Calculated properties

HSE06 run on WCu2MgN4 (I-42m, No. 121), +3% strain applied along the [100] axis finished: density of states within about 0.2 eV of the Fermi level = 0.427 states/eV per atom
PBEsol+D3 run on ordered AuAlSe0.5S1.5 (C2, No. 5), at the lattice parameters of Ag2Al2SeS3 finished: calculated band gap = 1.69 eV
rSCAN run on L12 Pd3Ti (Pm-3m, No. 221), -2.4% strain applied along the [111] axis finished: volume = 14.6 Å³ per atom [expt.: unstrained Pd3Ti (Pm-3m): volume 13.94 Å³/atom (diffraction)]
PBEsol run on Al3NO7 (R3m) (remark: without LO-TO splitting) finished: highest zone-center phonon frequency = 1418 cm⁻¹
r²SCAN+rVV10 run on B4N2PSb (Cm, No. 8), -3% biaxial strain in (100), no Poisson relaxation finished: density of states within about 0.2 eV of the Fermi level = 0.100 states/eV per atom, mean in-plane stress, positive in tension = -15.14 GPa
PBEsol run on In2Al2PSb3 (P4mm) finished: formation energy = 0.04 eV per atom
HSE06 run on VRuCoAl (P4mm) (remark: doubtful: it includes the strain energy of another functional's geometry) finished: formation energy = -0.62 eV per atom
LDA run on Al3Co (P6_3/mmc, No. 194), +0.75% strain applied along the [0001] axis finished: volume = 13.5 Å³ per atom
PBEsol run on ordered Cs1.5Rb0.25K0.25HgP (Cm, No. 8) finished: calculated smallest direct gap = 0.760 eV
r2SCAN run on PdIr2Si2 (P4/mbm, No. 127) finished: formation energy = -0.57 eV per atom
rVV10 run on C3Br3N3 (C2/c, No. 15), at the lattice parameters of C3Cl3N3 finished: mean electron effective mass = 1.52 electron masses
rVV10 run on C6F8O4 (P-1, No. 2) (remark: doubtful) finished: mean electron effective mass = 5.25 electron masses
HSE06 run on HgAg2SiS3Te (Cm, No. 8) finished: lattice constant a = 8.250 Å, lattice constant b = 8.031 Å, lattice constant c = 7.149 Å, density = 5.638 g/cm³, mean distance to the nearest neighbour = 2.344 Å, β of the conventional cell = 123.8 °
HSE06+D3 run on GaSCl (R3m, No. 160) finished: volume = 23.9 Å³ per atom
PBEsol run on Ru2NiSi2 (P3m1) finished: volume = 14.2 Å³ per atom
HSE06+D3(BJ) run on gray As (R-3m, No. 166), +3% strain applied along the [11-20] axis finished: energy relative to the unstrained cell = 7.061 meV/atom, uniaxial stress, positive in tension = 3.755 GPa
r2SCAN run on double perovskite CoFeLa2O6 (R-3, No. 148) finished: calculated band gap = 1.17 eV
N12 run on TaNaF3 (Imma, No. 74) (remark: doubtful: a missing or small moment may come from starting with too little spin, or none) finished: density of states within about 0.2 eV of the Fermi level = 0.353 states/eV per atom
PBEsol run on ZnSr2Ba3O6 (C2, No. 5) finished: mean electron effective mass = 0.34 electron masses
PBEsol run on ordered Cd0.25Zn0.75Te (I-42m, No. 121) finished: elastic constant C33 = 65.95 GPa, elastic constant C44 = 28.13 GPa, Poisson's ratio (Hill average) = 0.310, longitudinal speed of sound in a polycrystal = 3.624 km/s, transverse speed of sound in a polycrystal = 1.903 km/s, elastic Debye temperature = 205.2 K
LDA run on MgHgS2 (Cm), +2% biaxial strain in the (001) plane finished: volume = 23.6 Å³ per atom
SCAN run on Ga2Cu2La (P4/nmm, No. 129), at the lattice parameters of LaIr2Ga2 finished: density of states within about 0.2 eV of the Fermi level = 0.587 states/eV per atom
BLYP+D3(BJ) run on Mg2SnS4 (I-42m) finished: bulk modulus = 35 GPa
HSE06 run on Hf2PtGe (P21/m), +1% biaxial strain in the (001) plane finished: volume = 19.2 Å³ per atom
r2SCAN run on Rb2I3BrF2 (I4mm), on the lattice of Cs2I3BrF2 finished: mean distance to the nearest neighbour = 2.613 Å, mean distance from the Rb site to its 4 nearest neighbours = 3.111 Å
SevenNet-l3i5 (machine-learned potential) run on IrCo3Na4Te8 (R-3m, No. 166) finished: volume = 28.3 Å³ per atom
r²SCAN+D3(BJ) run on AlAsSe (P21/m) finished: volume = 26.4 Å³ per atom
PBEsol run on Cs4Au2PBi (Amm2, No. 38), at the lattice parameters of Cs4Ag2PBi finished: median energy of the optical transitions = 2.930 eV
MACE-MPA-0 (machine-learned potential) run on BaGe2 (I4/mmm) finished: bulk modulus = 47 GPa
PET-MAD-S 1.6 (machine-learned potential) run on PbHg2SnS4 (Pmmm) finished: lowest optical phonon at the zone centre (negative if imaginary) = -87.25 cm⁻¹
LC-ωPBE run on WCa3O6 (P2_1/c, No. 14) finished: calculated band gap = 10.26 eV [expt.: band gap 3.6 eV (powder, diffuse reflectance)]
GAM run on ordered Nb0.125Ta0.875 (P4/mmm, No. 123) finished: volume = 18.3 Å³ per atom